Within PET-OMAD-S (machine-learned potential), In6Se7 in P21/m, No. 11 (uniaxial [100] strain of -1%) is found to have a cell volume per atom of 25.2 A^3/atom. As measured, unstrained In6Se7 (P21) has a volume of 25.55 Å³/atom (diffraction).
Within rigid-ion Morse (force field), strontium zirconate (SrZrO3) in P4mm, No. 99 (remark: doubtful) is found to have a cell volume per atom of 14.4 A^3/atom. As measured, SrZrO3 (Pnma) has a volume of 13.79 Å³/atom (diffraction).
NdFeNi4 in P-6m2 (-1.2% uniaxial strain along [0001]) was studied in MACE-MPA-0 (machine-learned potential), where its cell volume per atom equals 14.4 A^3/atom.
Within rVV10, SnGe3S2Se2 in Pm, No. 6 (biaxial ε∥ = +0.8%, (001) plane) is found to have a cell volume per atom of 24.8 A^3/atom.